DFT results

ScAlN₂ (P4/mmm, #123) by PBEsol => calculated energy gap 0.59 eV
PdNiGeSi (Pmn21), (100) surface, 5.2 Å film by r2SCAN => calculated energy gap 0.00 eV
MgO (magnesia), (001) slab, thickness ≈ 8 Å by HSE06@PBE => calculated energy gap 5.15 eV
ScTaO₄ (scandium orthotantalate) (I4̄m2, #119), (100) facet, t_film = 5.9 Å by LDA => calculated energy gap 2.17 eV
Ag (elemental silver), (001) facet, t_film = 18.2 Å by SCC-DFTB (tight binding) => calculated energy gap 0.00 eV [expt.: bulk Ag (Fm-3m): band gap 0 eV (a metal, no gap)]
Mo₅As₄ (I4/m, #87), (110) facet, t_film = 6.8 Å by PBE => calculated energy gap 0.00 eV
CaCdS₂O₈ (Amm2, #38), (010) facet, t_film = 10.4 Å by PBEsol => calculated energy gap 3.62 eV
WMo2S6 (Cm), sheet, 2 layers by PBE+D3(BJ) => calculated energy gap 1.17 eV
TaP₄ (P4/mmm, #123), (101) facet, t_film = 8.1 Å by PBEsol => calculated energy gap 0.00 eV
InGaP₂ (P3m1, #156), (112̄0) facet, t_film = 8.0 Å by PBEsol => calculated energy gap 1.63 eV [expt.: bulk InGaP2 (alloy, F-43m): band gap 1.9 eV (295 K)]
SiC (C2/m), (100) surface, 14.9 Å film by r2SCAN => calculated energy gap 0.76 eV [expt.: bulk SiC (phase not stated): band gap 2.3 eV (298 K, one of two polymorphs)]
MgCd₂S₃ (Imm2, #44), (010) facet, t_film = 6.1 Å by HSE06@PBE => calculated energy gap 3.15 eV
In₂AlSb₃ (P3m1, #156), (112̄0) facet, t_film = 9.1 Å by PBEsol => calculated energy gap 0.74 eV
β-gallium(II) selenide, free-standing 2D crystal, 1 monolayer by HSE06@PBE => calculated energy gap 2.86 eV [expt.: GaSe (P63/mmc): band gap 2.3 eV (film, 3 layers, 77 K, scanning tunnelling spectroscopy)]
SrCd₂Sb₂, (112̄0) slab, thickness ≈ 9 Å by WC => calculated energy gap 0.68 eV
Si₃CGe₂ (P3m1, #156), (112̄0) facet, t_film = 3.6 Å by PBEsol => calculated energy gap 0.53 eV
MoTe₂ (molybdenum(IV) telluride) (Pa3̄, #205), (001) facet, t_film = 6.8 Å by PBE => calculated energy gap 0.00 eV [expt.: bulk MoTe2 (2H): band gap 1.0 eV (approximate value)]
hexagonal Pd₂Ge by LDA => calculated energy gap 0.00 eV
Sb₂SeTe₂ (R3m, #160) by GLLB-SC => calculated energy gap 0.34 eV [expt.: Sb2SeTe2 (R-3m): band gap 0.34 eV (296 K, optical transmission)]
GaAl₃PSb₃ (Pm, #6) by GW (G₀W₀@PBE) => calculated energy gap 1.01 eV
GaInAsSb (R3m), (11-20) surface, 6.5 Å film by PBEsol => calculated energy gap 0.17 eV
bcc ruthenium metal by r2SCAN => calculated energy gap 0.00 eV [expt.: Ru (hexagonal, P63/mmc): band gap 0 eV (a metal, no gap)]
CdI2-type hafnium(IV) selenide, free-standing 2D crystal, number of layers: 2 by LDA => calculated energy gap 0.54 eV [expt.: bulk HfSe2 (P-3m1): band gap 1.1 eV]
ZrTiO₄ (zirconium titanate) (Pmn2₁, #31) by HSE06 => calculated energy gap 4.99 eV [expt.: ZrTiO4 (alloy, Pbcn): band gap 3.65 eV (diffuse reflectance at room temperature)]